{"compound": "HfSiC2", "space_group": "P3m1, No. 156", "system": "-1% uniaxial strain along [0001]", "method": "r2SCAN", "volume [Å³/atom]": 13.0}
{"compound": "La2GeI2", "space_group": "R-3m, No. 166", "method": "rev-vdW-DF2", "volume [Å³/atom]": 37.1, "experimental value": "volume = 37.51 Å³/atom (diffraction)"}